DFT results

Within revPBE, HgCdSSe (Pmm2) (remark: without LO-TO splitting) is found to have a highest phonon wavenumber at q = 0 (without LO–TO splitting) of 226 cm-1.

In the lab, MoTe2 (P63/mmc) shows a highest zone-centre phonon of 290 cm⁻¹ (micro-Raman). Within rVV10, 3R-MoTe2 (R3m) (remark: without LO-TO splitting) is found to have a highest phonon wavenumber at q = 0 (without LO–TO splitting) of 268 cm-1.

Within MACE-MPA-0 (machine-learned potential), TiCoCuAl (P4mm) (remark: doubtful: it relaxed to a cell whose proportions differ from the given one's by over 8%; without LO-TO splitting) is found to have a highest phonon wavenumber at q = 0 (without LO–TO splitting) of 304 cm-1.

RuAgCu (P3m1) was studied in PET-OMat-S (machine-learned potential) (remark: without LO-TO splitting), where its highest phonon wavenumber at q = 0 (without LO–TO splitting) equals 221 cm-1.

Within PET-MAD-S 1.6 (machine-learned potential), ordered Mg0.5Zn0.5Se (R3m) (remark: without LO-TO splitting) is found to have a highest phonon wavenumber at q = 0 (without LO–TO splitting) of 302 cm-1.

cubic lanthanum aluminium oxide (Pm-3m) (shear strain of +3.38% between the [001] and [110] directions) was studied in DFT (PBEsol) (remark: without LO-TO splitting), where its highest phonon wavenumber at q = 0 (without LO–TO splitting) equals 692 cm-1.

Measurements on unstrained SrTiO3 (cubic perovskite, Pm-3m) find a highest zone-centre phonon of 546.1 cm⁻¹ (single crystal, 300 K, FTIR reflectivity). cubic strontium titanium trioxide (Pm-3m) (+2% strain along [110], no Poisson relaxation) was studied in rigid-ion Morse (force field) (remark: without LO-TO splitting), where its highest phonon wavenumber at q = 0 (without LO–TO splitting) equals 679 cm-1.

Within DFT (PBEsol), YAlN2 (P3m1) (at the lattice parameters of InAlN2) (remark: without LO-TO splitting) is found to have a highest phonon wavenumber at q = 0 (without LO–TO splitting) of 782 cm-1.

Experimentally, unstrained BaF2 (fluorite, Fm-3m) has a highest zone-centre phonon of 240.9 cm⁻¹ (single crystal, 300 K, Raman spectroscopy). Within DFT (PBE), cubic BaF2 (Fm-3m) (+1.6% uniaxial strain along [111], other dimensions held) (remark: without LO-TO splitting) is found to have a highest phonon wavenumber at q = 0 (without LO–TO splitting) of 225 cm-1.

Experiment gives Si0.5Ge0.5 (diamond-type random alloy, Fd-3m) a highest zone-centre phonon of 490 cm⁻¹ (film, 300 K, Raman scattering). ordered Si0.5Ge0.5 (Pmma) (biaxial ε∥ = -0.5%, (001) plane) was studied in Tersoff (force field) (remark: without LO-TO splitting), where its highest phonon wavenumber at q = 0 (without LO–TO splitting) equals 515 cm-1.

Zr4Mo2ON (P-3m1) was studied in PET-MAD-S 1.6 (machine-learned potential) (remark: without LO-TO splitting), where its highest phonon wavenumber at q = 0 (without LO–TO splitting) equals 448 cm-1.

L10 NiZn (P4/mmm) (+1% biaxial strain in the (001) plane) was studied in PET-MAD-S 1.6 (machine-learned potential) (remark: without LO-TO splitting), where its highest phonon wavenumber at q = 0 (without LO–TO splitting) equals 264 cm-1.